Simulation summary

According to GGA-PBEsol, ordered Cd$_{0.25}$Hg$_{0.75}$S$_{0.5}$Te$_{0.25}$Se$_{0.25}$ in Amm2, #38 has a V/N of 28.4 A^3/atom.
According to GGA-PBEsol, Zr$_{8}$Co$_{3}$Cu in C222, #21 has a V/N of 17.7 A^3/atom.
According to EAM (force field), TiPt3Au2 in Cmmm has a V/N of 16.1 A^3/atom.
At the HSE level, SrAu$_{3}$Ga$_{2}$ in P6/mmm, #191 shows a V/N of 20.8 A^3/atom.
According to r²SCAN, TiF3Cl in Pm-3m has a V/N of 12.5 A^3/atom.
According to r2SCAN+D3(BJ), TiPt2Se3Te3 in P31m (+2.4% biaxial strain in the (0001) plane) has a V/N of 24.6 A^3/atom.
At the r2SCAN-L level, Hf4InC2Sb in P-6m2 (at 5 GPa) shows a V/N of 16.9 A^3/atom.
According to HSE06+D3, auric chloride in P2$_{1}$/c, #14 (ε$_{biax}$ = +0.5% in the (001) plane) has a V/N of 28.6 A^3/atom. In the lab, unstrained AuCl3 (P21/c) shows a volume of 26.81 Å³/atom (diffraction).
At the GGA-PBEsol level, copper silver sulfide in Cmcm, #63 (ε$_{biax}$ = -2% in the (001) plane) shows a V/N of 17.3 A^3/atom. Measurements on unstrained AgCuS (Cmcm) find a volume of 18.00 Å³/atom (diffraction).
At the r²SCAN level, ordered HgS$_{0.25}$Se$_{0.5}$Te$_{0.25}$ in R3m, #160 (ε$_{biax}$ = -1.5% in the (10$\bar{1}$0) plane) shows a V/N of 29.8 A^3/atom.
According to GGA-PBEsol, NiAs-type baria has a V/N of 20.2 A^3/atom.
At the GGA-PBEsol level, CsGaBr6 in P1 shows a V/N of 39.0 A^3/atom.